First-principles data

TiNi5 (Cmmm), -3% uniaxial strain along [001] / PBEsol / V/N: 10.9 Å3/atom
ScZr$_{3}$Ga$_{2}$ (P-4m2) / r2SCAN / V/N: 20.6 Å3/atom
Zn$_{2}$InGa$_{3}$O$_{8}$ (R-3m) / MACE-MPA-0 (machine-learned potential) / V/N: 11.4 Å3/atom
ZnTe (P63/mmc) / SevenNet-l3i5 (machine-learned potential) / V/N: 24.2 Å3/atom [observed: ZnTe (F-43m): volume = 28.22 Å³/atom (diffraction)]
PdAlO$_{2}$ (R-3m) / rVV10 / V/N: 10.8 Å3/atom
ScInN$_{2}$ (R-3m), -1.5% equibiaxial strain in (0001) / PET-OMAD-S (machine-learned potential) / V/N: 11.6 Å3/atom
Bi$_{2}$ScAlO$_{6}$ (R3), +1.5% equibiaxial strain in (0001) / r2SCAN / V/N: 12.7 Å3/atom
Ti$_{3}$Mo$_{2}$Ge$_{3}$C$_{8}$ (P3m1) / BEEF-vdW / V/N: 12.9 Å3/atom
Hf$_{2}$GePtS$_{8}$ (C2/m) / HSE06 / V/N: 21.6 Å3/atom
In2Ga3P2As3 (Imm2), -1% biaxial strain in the (001) plane / r2SCAN / V/N: 23.6 Å3/atom
K3O4Br (I4/mmm) / HSE06 / V/N: 23.1 Å3/atom
ZrSn$_{2}$S$_{4}$Se$_{2}$ (Cm), -0.75% equibiaxial strain in (010) / PET-OMat-S+D3(BJ) (machine-learned potential) / V/N: 23.3 Å3/atom